With r²SCAN+SOC, we obtain for Sn$_2$Ge$_3$Se$_4$Te in Cm, no. 8 (remark: doubtful) a mean electron mass of 0.19 electron masses. Measurements on Al0.25Ga0.75N (alloy) find an optical gap of 4.2 eV (film, nanostructure, 10 K, approximate absorption edge, waveguide layer in GaN quantum dot heterostructure, photoluminescence excitation). With DD-PBE0, we obtain for Ga$_3$AlN$_4$ in R3m, no. 160 a calculated widest gap near the Fermi level of 3.725 eV and a calculated gap between filled and empty levels of 3.725 eV. Calculations on the neutral $\mathrm{Va_{Pt}}$ defect in ScPt$_2$Ag in I4/mmm, no. 139 (supercell size: 32 atoms) with DFT-r2SCAN yield a mean outward shift of the defect site's first shell of neighbours of -0.025 Å and a largest shift of a host atom of 0.099 Å. With PBEsol+DMFT, we obtain for Cr substituting for Ga in Ti2GaN in P63/mmc (1 in 8) a largest lasting moment of a d shell in the paramagnet of 3.817 μB and a largest instantaneous moment of a d shell of 4.012 μB. Calculations on Mg$_2$VI$_6$ in C2/m, no. 12 with MACE-MPA-0+D3(BJ) (machine-learned potential) yield a bulk modulus of 14 GPa. Calculations on Ti$_6$VSb$_2$ in P$\bar{6}$2m, no. 189 with SCAN+rVV10 yield a density of states within about 0.4 eV of the Fermi level of 0.953 states/eV per atom. With r²SCAN+D3(BJ)-ATM, we obtain for the (10-10) surface of ScTi3In3 in P63/m (14.2 Å film) (remark: doubtful: it includes the strain energy of another functional's geometry) a surface energy of 1.99 J/m². Calculations on Cs2SnBrI3 in Immm with DFT-PBEsol (remark: doubtful: it relaxed to a cell whose proportions differ from the given one's by over 8%) yield a calculated widest gap near the Fermi level of 0.830 eV and a calculated gap between filled and empty levels of 0.830 eV. Calculations on a (100) slab of SrRhGa$_3$ in I4mm, no. 107 (6.5 Å thin film) with HSEsol (remark: doubtful: it includes the strain energy of another functional's geometry) yield a surface energy of 1.06 J/m². Calculations on the $\mathrm{Ge_{Ga}}$ defect in Ga$_2$SSe$_2$ in I4$_1$md, no. 109 (1 of 12 replaced) with DFT (LDA) (remark: doubtful) yield a net spin moment of the cell of 0.333 μB and a largest spin moment on one atom of 0.078 μB. In the lab, ZrW2O8 (P213) shows a volume of 17.44 Å³/atom (diffraction). Calculations on ZrW$_2$O$_8$ in C2/m, no. 12 with PET-MAD-S 1.6+D3(BJ) (machine-learned potential) (remark: doubtful: it relaxed to a cell whose proportions differ from the given one's by over 8%) yield a volume of 14.9 Å³ per atom. Calculations on a (100) slab of Hf$_2$MoZn$_2$ in Cmmm, no. 65 (5.4 Å thin film) with DFT-PBEsol yield a calculated band gap of 0.00 eV. With DFT-PBEsol, we obtain for CuAgSb$_2$S$_4$ in Pmn2$_1$, no. 31 a hole mass (harmonic mean over directions) of 1.817 m_e and an energy of mixing from CuSbS2 and AgSbS2 in the Pnma structure of 6.122 meV/atom. Calculations on CrAsTe in Pca2$_1$, no. 29 with DFT-HSE06 yield an energy of formation of -0.39 eV per atom. Calculations on Cu$_4$In$_4$TeSe$_3$S$_4$ in P1, no. 1 with DFT-HSE06 (remark: doubtful: the k-mesh, or the interpolation on it, may be too coarse) yield an energy of mixing from CuInSeS and CuInTeS in the P1 structure of 7.902 meV/atom. With DFT-HSE06, we obtain for the $\mathrm{Sn_{As}}$ defect in BiAsSe in Pnma, no. 62 (1 of 8 replaced) (remark: doubtful: it includes the strain energy of another functional's geometry) a substitution energy of 0.51 eV. With optB88-vdW, we obtain for the (110) surface of Sc5Pt4Zn in P4/mmm (9.4 Å film) a density of states within about 0.2 eV of the Fermi level of 0.683 states/eV per atom. With HISS, we obtain for a (100) slab of AgPS in Pnma, no. 62 (11.8 Å thin film) an electron affinity of 4.13 eV. With DFT-PBEsol, we obtain for Ta2NbSe3 in R32 a transverse speed of sound in a polycrystal of 2.692 km/s and an elastic Debye temperature of 346.7 K. With DFT (LDA), we obtain for TiNi$_4$Al$_5$ in P4/mmm, no. 123 (remark: doubtful: it includes the strain energy of another functional's geometry) an energy of formation of -0.64 eV per atom. With HSE06+D3(BJ), we obtain for a 2D form of W$_2$Mo$_3$S$_6$Se$_4$ in Cm, no. 8 (layer number N = 1) a calculated band gap of 2.06 eV. With PET-OMat-S (machine-learned potential), we obtain for the $\mathrm{Sn_{Ga}}$ defect (site 4 of 7) in Ga$_7$P$_3$As$_4$ in Imm2, no. 44 (1 of 14 replaced) a substitution energy of 1.17 eV. Calculations on a (100) slab of Ni$_6$SnTeSe in I4mm, no. 107 (3.7 Å thin film) with DFT-PBEsol yield a surface energy of 1.39 J/m². With DFT-r2SCAN, we obtain for Cu6InSi in Pmm2 a density of states within about 0.4 eV of the Fermi level of 0.278 states/eV per atom.